[vdW-DF-cx] Cs2Hg (space group #166): calculated band-gap energy = 0.00 eV
[HSE06 hybrid DFT] Na2VCl6 (space group #147): calculated band-gap energy = 2.25 eV
[HSE06 hybrid DFT] PbCd15Ga16O16N16 (space group #1): calculated band-gap energy = 1.38 eV
[an optimally tuned hybrid with spin-orbit coupling] CsPaS3 (space group #221): calculated band-gap energy = 2.08 eV
[r2SCAN meta-GGA] Al3RuO6 (space group #3): calculated band-gap energy = 0.78 eV
[HSE06 hybrid DFT] Ba7CuAl17Se32 (space group #1): calculated band-gap energy = 2.75 eV
[HSE06 hybrid DFT] Ba18Y11BiMo6O54 (space group #12): calculated band-gap energy = 0.89 eV
[r2SCAN meta-GGA] SnGe9 (space group P-1): calculated band-gap energy = 0.10 eV [experiment: Ge0.9Sn0.1 (alloy, Fd-3m): smallest direct gap = 0.53 eV (film, 59 nm, 82 K, photovoltage spectroscopy)]
[HSE06 hybrid DFT] orthorhombic Ca2Si (space group Pnma): calculated band-gap energy = 0.71 eV [experiment: band gap = 0.9 eV (298 K, from conductivity slope or optical absorption edge, not stated which)]
[HSE06+D3] K2AlAsS (space group Pbam): calculated band-gap energy = 2.64 eV
[HSE06 hybrid DFT] Sr2CoTaO6 (space group #194): calculated band-gap energy = 4.40 eV
[r²SCAN+rVV10] Ba6Mg2Sb2Te5 (space group #166): calculated band-gap energy = 1.34 eV